Measurements on unstrained AlAs (zinc blende, F-43m) find a highest zone-centre phonon of 363 cm⁻¹ (Raman). CHGNet 0.3.0 (machine-learned potential) gives WZ AlAs ((0001) plane strained biaxially by +2%) (remark: without LO-TO splitting) a highest phonon wavenumber at q = 0 (without LO–TO splitting) of 241 cm-1. PBEsol predicts that P2V (P6/mmm, #191) has a DOS within ~0.2 eV of E_F of 0.875 states/eV per atom, a free-carrier plasma energy averaged over all directions of 9.148 eV, a ħω_p,ab of 8.824 eV, an ω_p ∥ c of 9.765 eV, a direction-averaged ρλ of 4.576 10⁻¹⁶ Ω m² and a basal-plane resistivity scaling figure of merit (ρ_0λ) of 4.797 10⁻¹⁶ Ω m². PBE gives ordered Cd0.6Hg0.2Mg0.1Zn0.1Te (Pm, #6) ((001) plane strained biaxially by +2%) (remark: doubtful: the gap is so narrow that the bands may be inverted) an orientationally averaged effective hole mass (harmonic average) of 0.425 m₀. Stillinger-Weber (force field) predicts that ordered CdS0.5Te0.5 (P3m1, #156) ((0001) plane strained biaxially by +1.5%) has a volume of 29.7 A^3/atom. r²SCAN predicts that I6K2Te (Fm-3m, #225) has an electron band mass of 0.28 m₀. PBEsol predicts that ordered ScGa0.5Al0.5O3 (Cm, #8) has an average of the 6 shortest interatomic distances from the Sc site of 2.113 Å. r²SCAN+rVV10 predicts that Bi4Pb7Se13 (C2/m, #12) (-1% axial strain in the [100] direction) has an electron band mass of 0.16 m₀. PET-MAD-S 1.6 (machine-learned potential) gives TaTiIr4 (F-43m) a lowest optical phonon frequency at Γ (imaginary shown as negative) of -125.9 cm-1. PBEsol predicts that GeSi3O8 (C2/m) (+1% biaxial strain in the (100) plane) has an orientationally averaged effective hole mass (harmonic average) of 1.245 m₀, an E(ε) − E(0) of 2.551 meV per atom and an average in-plane normal stress (+ tensile, − compressive) of 5.299 GPa. r²SCAN+rVV10 predicts that ordered Cd0.5Hg0.5Se (P-4m2, #115) ((001) plane strained biaxially by -3%) has a volume of 28.4 A^3/atom. PET-OMat-S (machine-learned potential) gives CN2TaW2 (Amm2, #38) a compression modulus of 355 GPa. HSE06 gives AlB3P4 (P-43m, #215) (+1.5% axial strain in the [111] direction) a calculated lowest direct band-gap energy E_dir of 1.527 eV. LDA gives BaSbSr (Imm2, #44) a DOS within ~0.2 eV of E_F of 0.412 states/eV per atom. PBEsol gives a two-dimensional crystal of GaSe (both in-plane lattice constants changed by -1.2%) an E(ε) − E(0) of 3.169 meV per atom and a mean in-plane 2D stress (positive = tensile) of -1.197 N/m. PET-OMat-S (machine-learned potential) predicts that CGeNbSn (Pmm2, #25) (remark: doubtful: it relaxed to a cell whose proportions differ from the given one's by over 8%) has a lowest optical phonon frequency at Γ (imaginary shown as negative) of 44.46 cm-1. PET-MAD-S 1.6 (machine-learned potential) gives a two-dimensional crystal of MgP2S6Sn (both in-plane lattice constants changed by +1.6%) an E(ε) − E(0) of 3.464 meV per atom and a mean in-plane 2D stress (positive = tensile) of 0.979 N/m. rev-vdW-DF2 predicts that Co2PtSi6 (P-3m1, #164) has a volume of 13.8 A^3/atom. PBE+U gives Cd2GdMg2Pt (P-62m, #189) a lattice constant a of 10.14 Å and a unit cell dimension c of 4.445 Å. PBE gives MnNi6Pt (P4/mmm, #123) a DOS within ~0.2 eV of E_F of 1.469 states/eV per atom, a spin polarization near E_F of -51.06 % and a largest single-site spin moment (m_max) of 3.271 μB. LDA gives CoAl2 (Cmmm) (remark: without LO-TO splitting) a highest phonon wavenumber at q = 0 (without LO–TO splitting) of 479 cm-1. PET-OMat-S (machine-learned potential) gives ordered PtGe0.5Si0.5 (P21/m, #11) (remark: without LO-TO splitting) a highest phonon wavenumber at q = 0 (without LO–TO splitting) of 376 cm-1. r²SCAN+rVV10 predicts that ordered W0.5Mo0.5S1.5Te0.5 (P3m1, #156) (remark: doubtful: it includes the strain energy of another functional's geometry) has an E_f of -0.72 eV/atom. PET-MAD-S 1.6 (machine-learned potential) gives As3GaN4 (P3m1, #156) (remark: without LO-TO splitting) a highest phonon wavenumber at q = 0 (without LO–TO splitting) of 872 cm-1. PBE+D3 predicts that K5NaSe3 (P-62m, #189) (using the K5AgSe3 cell parameters) has an electron band mass of 0.26 m₀. HSE06@PBE predicts that LaLuAl2O6 (I-42m) (at 3 GPa) has a calculated lowest direct band-gap energy E_dir of 5.646 eV. When CdH2O2 (P-3m1) is measured, the band gap is 4.45 eV (nanostructure, 40 nm, optical absorption). mBJ gives monoclinic CdH2O2 (+2% axial strain in the [100] direction) a calculated bandgap of 4.10 eV. PET-OMat-S (machine-learned potential) gives CoNbSi2 (Pmmm, #47) a volume of 13.4 A^3/atom. PBE predicts that CoLi8O6 (P63cm, #185) (+2% axial strain in the [0001] direction) (remark: doubtful) has a magnetic moment of 0.07 μB/atom. HSE06@PBE gives In3Al3P4As2 (Cm) (+1.6% biaxial strain in the (010) plane) a calculated lowest direct band-gap energy E_dir of 1.908 eV. PBEsol gives B2NP (R3m, #160) (+2.4% [0001] uniaxial strain, lateral dimensions fixed) a lowest optical phonon frequency at Γ (imaginary shown as negative) of 295.6 cm-1. In the lab, HfO2 (phase not stated) shows a smallest direct gap of 5.9 eV. LDA predicts that HfO2 (C2/m) has a calculated lowest direct band-gap energy E_dir of 5.132 eV. PBE predicts that Ag5CuSn2 (Pm, #6) has a lattice constant a of 5.133 Å, a cell length b of 4.793 Å, a unit cell dimension c of 6.009 Å, a calculated density of 9.438 g/cm^3, a mean NN distance of 2.902 Å and a lattice parameter β (conventional cell) of 90.24 deg.